Simulation summary

Task: estimate the PBE+D3(BJ) result for TaReS2Se2 (P3m1, no. 156).
Answer: lattice constant a 3.313 Å, c-axis lattice parameter 11.96 Å, density ρ 8.609 g/cc and mean nearest-neighbor separation 2.468 Å

Q: What does r²SCAN give for NbW2CN2 (P3m1, no. 156) (under 4 GPa pressure)?
A: The lattice constant a is 3.076 Å, the c-axis lattice parameter is 18.10 Å, the density ρ is 11.21 g/cc, the mean nearest-neighbor separation is 1.958 Å, the d_min(C–first shell) is 1.951 Å and the maximum distance from C to its first-shell neighbors is 2.044 Å.

Task: estimate the rev-vdW-DF2 result for TiReS4 (P-6m2, no. 187).
Answer: lattice constant a 3.284 Å, c-axis lattice parameter 11.74 Å, density ρ 5.487 g/cc and mean nearest-neighbor separation 2.415 Å

Q: What does r²SCAN give for NaMgBi (P4/nmm, no. 129)?
A: The lattice constant a is 4.716 Å, the c-axis lattice parameter is 7.796 Å, the density ρ is 4.909 g/cc and the mean nearest-neighbor separation is 3.058 Å.
In the lab, NaMgBi (P4/nmm) shows a = 4.712 Å (single crystal, 298 K, single-crystal X-ray diffraction).

Q: What does GGA-PBE give for Zr3V2HgPb3 (P63/mcm, no. 193)?
A: The lattice constant a is 8.707 Å and the c-axis lattice parameter is 5.847 Å.

Q: What does r²SCAN give for Hf2NbN3 (I4/mmm)?
A: The lattice constant a is 3.166 Å, the c-axis lattice parameter is 13.50 Å, the density ρ is 12.07 g/cc and the mean nearest-neighbor separation is 2.198 Å.

Task: estimate the GGA-PBE result for MnFeNi (I4mm, no. 107) (+1.5% [001] uniaxial strain) (remark: not the ground state).
Answer: lattice constant a 2.434 Å, c-axis lattice parameter 11.30 Å, density ρ 8.408 g/cc, mean nearest-neighbor separation 2.434 Å, d_min(Ni–first shell) 2.434 Å and maximum distance from Ni to its first-shell neighbors 2.551 Å

Q: What does GGA-PBEsol give for B2 iron monoaluminide (under 7.5 GPa pressure)?
A: The lattice constant a is 2.811 Å, the density ρ is 6.190 g/cc, the mean nearest-neighbor separation is 2.435 Å, the d_min(Fe–first shell) is 2.435 Å, the maximum distance from Fe to its first-shell neighbors is 2.435 Å and the ΔV/V_0 is -3.567 %.
In experiments on FeAl (B2, Pm-3m) at ambient pressure, a = 2.91 Å. In experiments on FeAl (Pm-3m) at ambient pressure, the density is 5.56 g/cm³.

Task: estimate the GGA-PBEsol result for Cu2Mn2AsSb (P4mm, no. 99) (+2.4% [001] uniaxial strain) (remark: not the ground state).
Answer: lattice constant a 3.749 Å, c-axis lattice parameter 6.474 Å, density ρ 7.915 g/cc, mean nearest-neighbor separation 2.538 Å, d_min(Mn–first shell) 2.430 Å and maximum distance from Mn to its first-shell neighbors 2.983 Å

Q: What does GGA-PBE give for GaAlNP (Pmm2, no. 25) (+1% [100] uniaxial strain)?
A: The lattice constant a is 3.545 Å, the lattice parameter b is 3.573 Å, the c-axis lattice parameter is 4.920 Å, the density ρ is 3.775 g/cc, the mean nearest-neighbor separation is 2.089 Å and the d_min(N–first shell) is 1.984 Å.

Q: What does PBE+D3(BJ) give for zinc silicon nitride (R3m, no. 160) ((0001)-plane biaxial strain: +0.8%)?
A: The lattice constant a is 3.084 Å, the c-axis lattice parameter is 15.50 Å, the density ρ is 4.740 g/cc, the mean nearest-neighbor separation is 1.785 Å, the d_min(N–first shell) is 1.653 Å and the maximum distance from N to its first-shell neighbors is 2.103 Å.

Q: What does GGA-PBEsol give for beta-FeB (Pnma)?
A: The lattice constant a is 5.357 Å, the lattice parameter b is 2.939 Å, the c-axis lattice parameter is 3.969 Å, the density ρ is 7.085 g/cc, the mean nearest-neighbor separation is 1.958 Å and the d_min(B–first shell) is 1.791 Å.
In experiments on it, a = 5.493 Å (polycrystal, XRD, on the paper's own axes) and the density is 6.75 g/cm³.

Task: estimate the GGA-PBE result for L12 Fe3Pt (Pm-3m) (at 3 GPa).
Answer: lattice constant a 3.713 Å, density ρ 11.76 g/cc, mean nearest-neighbor separation 2.626 Å, d_min(Fe–first shell) 2.626 Å, maximum distance from Fe to its first-shell neighbors 2.626 Å and ΔV/V_0 -1.524 %
When Fe3Pt (L1_2 cubic, Pm-3m) at ambient pressure is measured, a = 3.73 Å.

Task: estimate the GGA-PBEsol result for Bi2SbTe3 (P-3m1).
Answer: lattice constant a 4.750 Å, c-axis lattice parameter 9.578 Å, density ρ 8.184 g/cc and mean nearest-neighbor separation 3.164 Å

Q: What does GGA-PBE give for ZnMnSeS (P3m1, no. 156) ((0001)-plane biaxial strain: +1.6%)?
A: The lattice constant a is 4.074 Å, the c-axis lattice parameter is 26.02 Å, the density ρ is 4.108 g/cc, the mean nearest-neighbor separation is 2.447 Å, the d_min(Zn–first shell) is 2.365 Å and the maximum distance from Zn to its first-shell neighbors is 2.496 Å.

Task: estimate the GGA-PBE result for CdZnSSe (P3m1, no. 156) ((0001)-plane biaxial strain: -1%).
Answer: lattice constant a 4.079 Å, c-axis lattice parameter 6.806 Å, density ρ 4.891 g/cc, mean nearest-neighbor separation 2.435 Å, d_min(S–first shell) 2.350 Å and maximum distance from S to its first-shell neighbors 2.540 Å

Task: estimate the r²SCAN result for Ta4GaTe4Se4 (F-43m, no. 216).
Answer: lattice constant a 10.96 Å, density ρ 8.162 g/cc and mean nearest-neighbor separation 2.560 Å
In experiments on Ta4GaTe4Se4 (F-43m), a = 10.842 Å (295 K, diffraction).

Task: estimate the GGA-PBEsol result for ScInN2 (C2/m, no. 12) ((001)-plane biaxial strain: -2.25%).
Answer: lattice constant a 10.45 Å, lattice parameter b 3.160 Å, c-axis lattice parameter 5.661 Å, density ρ 6.745 g/cc, mean nearest-neighbor separation 2.214 Å and d_min(Sc–first shell) 2.182 Å

Q: What does r2SCAN+D3(BJ) give for WMoS2Se2 (Pm, no. 6)?
A: The lattice constant a is 5.595 Å, the lattice parameter b is 3.234 Å, the c-axis lattice parameter is 12.79 Å, the density ρ is 7.207 g/cc, the mean nearest-neighbor separation is 2.443 Å and the conventional unit cell angle β is 90.85 °.

Task: estimate the GGA-PBEsol result for Mo2GaC MAX phase (P63/mmc) (-0.75% biaxial strain in the (0001) plane).
Answer: lattice constant a 3.013 Å, c-axis lattice parameter 13.18 Å, density ρ 8.773 g/cc, mean nearest-neighbor separation 2.261 Å, d_min(Mo–first shell) 2.101 Å and maximum distance from Mo to its first-shell neighbors 2.101 Å
Measurements on unstrained Mo2GaC (MAX phase, P63/mmc) find a = 3.01, c = 13.18 Å. Measurements on unstrained Mo2GaC (P63/mmc) find a density of 8.79 g/cm³ (theoretical density from lattice parameters).

Q: What does GGA-PBEsol give for Ti2InN (P63/mmc) (at 9 GPa)?
A: The lattice constant a is 2.997 Å, the c-axis lattice parameter is 13.69 Å, the density ρ is 7.006 g/cc, the mean nearest-neighbor separation is 2.263 Å, the d_min(N–first shell) is 2.054 Å and the maximum distance from N to its first-shell neighbors is 2.054 Å.
Measurements on Ti2InN (P63/mmc) at ambient pressure find a density of 6.54 g/cm³ (theoretical density from lattice parameters). Measurements on Ti2InN (hexagonal, P63/mmc) at ambient pressure find a = 3.07, c = 13.97 Å.

Task: estimate the PBE+U result for Eu2NiGa12 (P4/nbm, no. 125).
Answer: lattice constant a 6.095 Å and c-axis lattice parameter 15.95 Å

Q: What does GGA-PBE give for NaMnO2 (P-1)?
A: The lattice constant a is 2.859 Å, the lattice parameter b is 3.256 Å, the c-axis lattice parameter is 5.578 Å, the density ρ is 4.058 g/cc and the mean nearest-neighbor separation is 2.034 Å.
Experiment gives NaMnO2 (β, Pmmn) a density of 4.2 g/cm³.

Task: estimate the GGA-PBE result for In2YAlN4 (P3m1).
Answer: lattice constant a 3.527 Å, c-axis lattice parameter 11.30 Å, density ρ 5.476 g/cc, mean nearest-neighbor separation 2.084 Å, d_min(In–first shell) 2.161 Å and maximum distance from In to its first-shell neighbors 2.216 Å

Q: What does GGA-PBE give for W7Mo (C2/m, no. 12) ((001)-plane biaxial strain: +1%)?
A: The lattice constant a is 5.567 Å, the lattice parameter b is 18.20 Å, the c-axis lattice parameter is 2.739 Å, the density ρ is 17.59 g/cc, the mean nearest-neighbor separation is 2.739 Å and the d_min(Mo–first shell) is 2.739 Å.

Q: What does GGA-PBEsol give for RuCoIrPtSi8 (Pmm2, no. 25) ((001)-plane biaxial strain: +1.2%)?
A: The lattice constant a is 3.901 Å, the lattice parameter b is 6.003 Å, the c-axis lattice parameter is 7.492 Å, the density ρ is 7.307 g/cc, the mean nearest-neighbor separation is 2.365 Å and the d_min(Pt–first shell) is 2.493 Å.

Q: What does GGA-PBEsol give for lead zirconate titanate 50/50 (Pmm2, no. 25) ((010)-plane biaxial strain: +2.25%)?
A: The lattice constant a is 4.098 Å, the lattice parameter b is 7.811 Å, the c-axis lattice parameter is 4.370 Å, the density ρ is 7.710 g/cc, the mean nearest-neighbor separation is 2.030 Å and the d_min(Pb–first shell) is 2.449 Å.

Q: What does GGA-PBE give for Dy2FeAl (P63cm, no. 185)?
A: The lattice constant a is 7.673 Å and the c-axis lattice parameter is 9.985 Å.

Q: What does PBE+D3(BJ) give for Bi3SbTe6 (Cm) (-2% biaxial strain in the (100) plane)?
A: The lattice constant a is 20.71 Å, the lattice parameter b is 4.269 Å, the c-axis lattice parameter is 7.403 Å, the density ρ is 7.737 g/cc, the mean nearest-neighbor separation is 3.052 Å and the d_min(Bi–first shell) is 3.037 Å.

Q: What does GGA-PBE give for HfZrMnSi4 (Cmcm, no. 63)?
A: The lattice constant a is 3.686 Å, the lattice parameter b is 33.02 Å and the c-axis lattice parameter is 3.672 Å.

Task: estimate the GGA-PBEsol result for a sheet of TaWS2Se2.
Answer: lattice constant a 3.294 Å, lattice parameter b 5.721 Å, mean nearest-neighbor separation 2.456 Å, height difference Δz between the highest and lowest atoms 3.236 Å, d_min(Se–first shell) 2.537 Å and maximum distance from Se to its first-shell neighbors 2.584 Å

Q: What does GGA-PBEsol give for hafnium titanate (P-4m2, no. 115)?
A: The lattice constant a is 3.467 Å, the c-axis lattice parameter is 5.112 Å, the density ρ is 7.846 g/cc and the mean nearest-neighbor separation is 1.977 Å.
In experiments on HfTiO4 (Pbcn), the density is 7.21 g/cm³.